BiCuOSe [P4/nmm, no. 129] by HSE → energy of formation -0.69 eV per atom
ThRh3 [Pm-3m, no. 221] by vdW-DF2 → energy of formation -0.77 eV per atom [expt.: formation enthalpy -321.7 kJ/mol (cubic, 298 K)]
CsYHgSe3 [Cmcm, no. 63] by LAK → energy of formation -1.32 eV per atom
ZnAs2 [P21/c] by vdW-DF3-opt2 → energy of formation -0.13 eV per atom [expt.: formation enthalpy -10 kcal/mol (298 K)]
zincblende ZnS [F-43m, no. 216] by r2SCAN+D4 → energy of formation -0.99 eV per atom [expt.: formation enthalpy -202.9 kJ/mol (sphalerite, 298 K)]
YbFe2O4 [R-3m] by r2SCAN+rVV10, corrected for spin-orbit coupling → energy of formation -2.30 eV per atom
LaAu [Pnma, no. 62] by PET-OMATPES (a learned potential that was trained on r2SCAN), at its own relaxed structure and not DFT's → energy of formation -0.92 eV per atom
B2 ZrCo [Pm-3m, no. 221], on the r2SCAN structure by RPA (remark: from hcp Zr and ferromagnetic hcp Co) → energy of formation -0.23 eV per atom [expt.: formation enthalpy -71.6 kJ/mol (298 K, direct synthesis calorimetry)]
half-Heusler MnNiSb [F-43m, no. 216] by rev-vdW-DF2 → energy of formation -0.16 eV per atom
1T-GeI2 by LAK → energy of formation -0.24 eV per atom [expt.: formation enthalpy -0.318 eV/atom (298 K)]
distorted inverse spinel LiCuVO4 by B3LYP → energy of formation -2.08 eV per atom
MnPt [P4/mmm] by HSEsol → energy of formation -0.87 eV per atom
SrGa2O4 [P21/c] by HSEsol → energy of formation -2.40 eV per atom
Ti2AlN [P63/mmc] by r2SCAN+rVV10 → energy of formation -1.33 eV per atom
BaTm2CuO5 [Pnma, no. 62] by revPBE → energy of formation -2.57 eV per atom
half-Heusler LuPtBi by rev-vdW-DF2 → energy of formation -0.96 eV per atom